We ran r2SCAN meta-GGA on Pt2CuAl [I4/mmm] and found that its mean atomic volume is 13.8 Å3/atom. When a sheet of WNbS₃Se is calculated with GFN1-xTB (tight binding), the density of states within about 0.4 eV of the Fermi energy is 0.594 states/eV per atom. We ran SCAN on a substitutional Be impurity at the Pd site (Be_Pd) (next to 2 Pd and 8 Ti) in Pd₅Ti₃ [No. 123] (x_Be = 20%) and found that its density of states within about 0.4 eV of the Fermi energy is 0.498 states/eV per atom. When a substitutional Ni impurity at the Rh site (Ni_Rh) in BiRhS [No. 198] (x_Ni = 12.5%) is calculated with DFT (PBEsol), the calculated highest occupied to lowest unoccupied eigenvalue gap is 0.000 eV. When a (110)-oriented surface of Sn₄NiLa₂ [No. 38] (film thickness 8.0 Å) is calculated with HSE06 hybrid DFT, the E_vac − EF is 3.53 eV. When a substitutional Pt impurity at the Cu site (Pt_Cu) in CuNiSc [No. 107] (1 in every 9 substituted) is calculated with DFT (PBEsol), the density of states within about 0.4 eV of the Fermi energy is 0.708 states/eV per atom. We ran r2SCAN meta-GGA on the (100) surface of LaIr2GaGe [P4/nmm] (10.5 Å film) and found that its mean nearest-neighbour (NN) spacing is 2.603 Å, its z_max − z_min of the slab's atomic positions is 8.853 Å and its minimum distance between any two atoms is 2.424 Å. When a substitutional Cd impurity at the Nb site (Cd_Nb) in M-yttrium orthoniobate (1 in every 4 substituted) is calculated with HSE06 hybrid DFT, the calculated widest gap in the density of states around EF is 2.516 eV, the calculated highest occupied to lowest unoccupied eigenvalue gap is 1.109 eV, the total magnetization of the cell is 3 μ_B and the maximum local spin moment is 0.540 μ_B. Experiment gives undoped YNbO4 (C2/c) a band gap of 4.4 eV (transmittance). We ran r2SCAN+D3(BJ) on a neutral C vacancy defect (v_C) (site 1 of 3) in Al₂Nb₂Ti₃C₃ [No. 160] (supercell size: 40 atoms, reference: pure elements) and found that its formation enthalpy is 2.70 eV. When the (11-20) surface of Ta2TiSiC4 [P3m1] (4.9 Å film) is calculated with HSE06 hybrid DFT, the calculated electronic band gap is 0.55 eV. When rhombohedral B₁₃C₂ is calculated with r2SCAN meta-GGA, the density of states within about 0.4 eV of the Fermi energy is 0.209 states/eV per atom. When Cd substituting for Mo in Mo [Im-3m] (1 in 32) is calculated with DFT (PBEsol) (remark: doubtful), the substitution energy is 1.46 eV. When Hf₅Te₄ [No. 87] is calculated with optB88-vdW, the density of states within about 0.4 eV of the Fermi energy is 0.583 states/eV per atom. When a substitutional P impurity at the Se site (P_Se) (next to 1 Rh and 2 Sb) in a sheet of RhSbSe₄ (1 in every 24 substituted) is calculated with HISS (remark: doubtful), the calculated widest gap in the density of states around EF is 0.941 eV. When a (100)-oriented surface of Al₃Ag [No. 129] (film thickness 7.2 Å) is calculated with r2SCAN meta-GGA (remark: doubtful), the density of states within about 0.2 eV of the Fermi energy is 0.428 states/eV per atom. When P substituting for O in CaCuO2 [P4/mmm] (1 in 16) is calculated with PBEsol+U, the density of states within about 0.4 eV of the Fermi energy is 0.270 states/eV per atom.